Computed values

Task: estimate the r2SCAN+rVV10 result for the (01-11) surface of Cr2Ga intermetallic (#164).
Answer: surface energy 1.78 J/m²

Q: What does r2SCAN+rVV10 give for ruthenium niobium oxide (RuNb2O7) (#20)?
A: The magnetic moment per atom is 0.00 Bohr magnetons per atom.

Q: What does HSE06 hybrid DFT give for strontium cobalt nitride (SrCoN) (#63)?
A: The formation energy per atom is -0.55 eV per atom.

Q: What does HSE06 hybrid DFT give for copper iron rhodium oxide (CuFeRh2O5) (#187) (remark: the magnetic order is undecided)?
A: The largest atom-resolved magnetic moment is 3.72 Bohr magnetons, the μ_0M_s is 0.00 T and the energetic preference for ferromagnetism over the lowest-lying alternative ordering is -303 meV per magnetic atom.

Q: What does r2SCAN meta-GGA give for the (100) surface of Co4NiIr5 intermetallic (#13)?
A: The surface energy is 2.17 J/m².

Q: What does the RPA on the volume (on r2SCAN's orbitals) give for NbO2 (Immm)?
A: The volume in the random-phase approximation is 13.20 Å3/atom.
Measurements on NbO2 (I41/a) find a volume of 11.59 Å³/atom (diffraction).

Q: What does r2SCAN+DMFT at 600 K with a fixed double counting give for calcium niobium vanadium nitride (CaNbV2N5) (#63) (double counting: fixed, bands: r2scan, kelvin: 600)?
A: The minimum of the magnetic-ion character at the VBM and at the CBM (DMFT, 0 if gapless or if the gap is set by a wide band) is 0.00 %.

Q: What does r2SCAN meta-GGA give for Sc2WCoOs4B2 (#127) (NSP calculation)?
A: The ρ_calc is 14.10 g/cm3, the cohesive energy per atom is 7.05 eV per atom and the total density of states (TDOS) at EF is 0.479 per eV per atom.